We ran GGA-PBEsol on CoNb3Ta5 (space group Imm2, #44) and found that its near-Fermi-level density of states (DOS, window half-width ≈ 0.4 eV) is 0.975 states/eV per atom and its energy of mixing ΔE_mix (reference states: Ta8Co and Nb8Co, both in space group I4/mmm) is 2.896 meV atom⁻¹.
We ran MS-PBEl on the point defect V_Ti⁰ in PdTiZr (space group P4/mmm, #123) (54-atom simulation cell) and found that its near-Fermi-level density of states (DOS, window half-width ≈ 0.4 eV) is 0.825 states/eV per atom.
When the point defect Mo_Al⁰ (next to 8 Al and 4 Mo) in Al10CuNiMo4 (space group Pmmm, #47) (32-atom simulation cell) is calculated with optPBE-vdW, the near-Fermi-level density of states (DOS, window half-width ≈ 0.4 eV) is 0.463 states/eV per atom.
When L21 AlCo2Ta is calculated with AM05, the near-Fermi-level density of states (DOS, window half-width ≈ 0.4 eV) is 0.629 states/eV per atom, the spin polarisation of the electronic states near the Fermi level is -4.07 % and the maximum local spin moment is 0.916 Bohr magnetons. Experiment gives AlCo2Ta (Fm-3m) an ordered moment of 0.75 μB (for Co).
When La4Sc4Ge4CN (space group Cmmm) is calculated with GGA-PBEsol, the near-Fermi-level density of states (DOS, window half-width ≈ 0.4 eV) is 0.497 states/eV per atom and the energy of mixing ΔE_mix (reference states: La2Sc2Ge2N and La2Sc2Ge2C, both in space group I4/mmm) is -3.516 meV atom⁻¹.
When MoPd8 (space group I4/mmm) is calculated with r2SCAN-L, the near-Fermi-level density of states (DOS, window half-width ≈ 0.4 eV) is 0.960 states/eV per atom.
When W3TaSe8 (space group Pmm2, #25) is calculated with DFT-LDA, the near-Fermi-level density of states (DOS, window half-width ≈ 0.4 eV) is 0.292 states/eV per atom.
We ran r²SCAN on Al4Au3IrLa2 (space group P-4m2, #115) and found that its near-Fermi-level density of states (DOS, window half-width ≈ 0.4 eV) is 0.533 states/eV per atom.